CoNiAgAl3 [I4/mmm]; AM05; E_form: -0.45 eV atom⁻¹
ordered MoGe0.75Si1.25 [P4mm], Ta incorporated on the Mo sublattice (Ta_Mo) (site 4 of 4), 1-in-16 replacement; r2SCAN; a-axis length: 3.249 Å; length of lattice vector c: 15.97 Å; mean distance between the dopant and its 10 nearest neighbours: 2.654 Å; relative change in volume per atom: 0.473 %
BaMgO2 [Pnma], (001) surface, 12.0 Å film; HSE06; computed energy band gap: 4.25 eV
Li3SbNi2O6(010) [C2/m], slab thickness = 13.4 Å; PBEsol; total magnetic moment per atom: 0.33 Bohr magnetons per atom
zinc-blende InSb [F-43m], Au substituting for In, 1 in 16; mBEEF (remark: doubtful: it includes the strain energy of another functional's geometry); ΔE_sub: 0.84 eV
Sr2HfTe4 [Pbam], (010) surface, 13.1 Å film; HSE06; valence band maximum below the vacuum level: 4.88 eV
BaLaF5 [C2/c], neutral La on the Ba site (La_Ba), supercell size: 28 atoms; HSE06; computed largest spacing between adjacent energy levels near the Fermi level: 7.121 eV; computed occupied-unoccupied gap: 1.857 eV; cell spin magnetic moment: 1 Bohr magnetons; largest atomic spin magnetic moment: 0.201 Bohr magnetons
rhombohedral perovskite LaGaO3, Ag incorporated on the Ga sublattice (Ag_Ga), 1-in-8 replacement; r²SCAN+rVV10; cell spin magnetic moment: 2 Bohr magnetons; largest atomic spin magnetic moment: 0.792 Bohr magnetons
MgAl2O4 spinel [Fd-3m], Lu incorporated on the Mg sublattice (Lu_Mg), 1-in-8 replacement; r²SCAN+rVV10 (remark: doubtful); cell spin magnetic moment: 0.179 Bohr magnetons; largest atomic spin magnetic moment: 0.002 Bohr magnetons
Pt2SnBi(11-20) [P-6m2], slab thickness = 8.5 Å; HSE12s; E_vac − EF: 4.57 eV
Sn3PtS5Se3 [P3m1], Al incorporated on the Sn sublattice (Al_Sn) (site 2 of 3), 1-in-9 replacement; HSE06+D3(BJ); computed largest spacing between adjacent energy levels near the Fermi level: 1.045 eV; computed occupied-unoccupied gap: 0.000 eV
Ru2NiCu [P4/mmm], neutral Ru-on-Cu antisite, 36-atom cell; r2SCAN; density of states within about 0.4 eV of the Fermi energy: 1.197 states/eV per atom
Cd2HgSe2Te [Imm2], As substituting for Te, 1 in 5; HSE06; computed largest spacing between adjacent energy levels near the Fermi level: 0.548 eV; computed occupied-unoccupied gap: 0.000 eV
V5Cr4Zn(110) [P4/mmm], slab thickness = 8.2 Å; EV93; density of states within about 0.2 eV of the Fermi energy: 1.013 states/eV per atom
InNbO3, neutral In vacancy in a sheet, 30-atom cell; HISS (remark: doubtful); computed largest spacing between adjacent energy levels near the Fermi level: 2.100 eV
CaO2 [Immm]; HISS; average volume per atom: 12.6 Å3/atom
MgNi6As3P [P-6m2]; LDA; computed energy band gap: 0.00 eV
Ti3CoZn2 [P4/mmm]; revTPSS (remark: doubtful: the cells may be in different spin or electronic states, so their differences needn't come from the stated change); density of states within about 0.4 eV of the Fermi energy: 0.952 states/eV per atom
CaPdAl6 [P4/mmm], Cu incorporated on the Pd sublattice (Cu_Pd), 1-in-4 replacement; optB88-vdW (remark: doubtful: it includes the strain energy of another functional's geometry); ΔE_sub: 1.43 eV
ordered Sn0.6Ge0.4Se2 [P-1], neutral vacant Se site (Va_Se) (site 4 of 5), pure-element reservoirs, 30-atom supercell; SG4 (remark: doubtful: it includes the strain energy of another functional's geometry); defect formation enthalpy ΔHf: 0.95 eV
Ge6SiC [P1], neutral vacant C site (Va_C), supercell size: 32 atoms; r2SCAN; density of states within about 0.4 eV of the Fermi energy: 0.173 states/eV per atom
La4YGa5(101) [P4/mmm], slab thickness = 3.6 Å; HSE06 (remark: doubtful: it includes the strain energy of another functional's geometry); surface energy γ: 1.11 J/m2
ordered Cd0.4Hg0.6Te(100) [Imm2], slab thickness = 6.9 Å; BEEF-vdW; computed energy band gap: 0.98 eV
AgCu3 [P4/mmm], Zn incorporated on the Ag sublattice (Zn_Ag), with 12.5% zinc; LDA; density of states within about 0.4 eV of the Fermi energy: 0.269 states/eV per atom
Mg2AgGeTe4 [I-42m], Si incorporated on the Ge sublattice (Si_Ge), 1-in-5 replacement; r2SCAN; density of states within about 0.4 eV of the Fermi energy: 0.247 states/eV per atom
AuBi2F12 [P-1], sheet, 2 layers; r²SCAN+D3(BJ) (remark: doubtful: the cells may differ in a second way, such as a distortion that only some of them made, so their differences needn't come from the stated change); density of states within about 0.2 eV of the Fermi energy: 0.225 states/eV per atom
La2Pt4Ga3Si [C222], Hg incorporated on the Ga sublattice (Hg_Ga) (5-fold site), 1-in-9 replacement; r2SCAN; density of states within about 0.4 eV of the Fermi energy: 0.470 states/eV per atom
kesterite Cu2ZnGeS4, Pb incorporated on the Zn sublattice (Pb_Zn), 1-in-5 replacement; DD-r²SCANH; computed largest spacing between adjacent energy levels near the Fermi level: 1.787 eV; computed occupied-unoccupied gap: 1.787 eV; vs measured: undoped Cu2ZnGeS4 (I-4): band gap 2.25 eV (single crystal, spectroscopic ellipsometry at room temperature)
K2YBiS4 [P2/m], neutral Y interstitial, 32-atom cell; r²SCAN+D3(BJ)-ATM; cell spin magnetic moment: 1 Bohr magnetons; largest atomic spin magnetic moment: 0.300 Bohr magnetons
Co2WSiGe [Cmcm]; HSE06; longitudinal wave velocity of the polycrystalline aggregate: 5.620 km s⁻¹; polycrystalline transverse sound velocity: 2.636 km s⁻¹; Debye temperature from elastic wave velocities: 380.5 K
La2Cu4AlSn3 [P-4m2], neutral vacant Cu site (Va_Cu) (site 2 of 3), pure-element reservoirs, 30-atom supercell; HSE06 (remark: doubtful: it includes the strain energy of another functional's geometry); defect formation enthalpy ΔHf: 0.90 eV
ordered MgGeP0.5Sb0.5As [C2]; r2SCAN; reciprocal of the direction-averaged inverse hole effective mass: 0.198 m0; GH: 27.95 GPa; Young's modulus (Voigt–Reuss–Hill average): 72.27 GPa; mixing enthalpy with respect to C2 Mg2Ge2PAs3 and C2 Mg2Ge2PSb3: 7.587 meV/atom; polycrystalline Poisson's ratio ν (Hill average): 0.293; longitudinal wave velocity of the polycrystalline aggregate: 4.857 km s⁻¹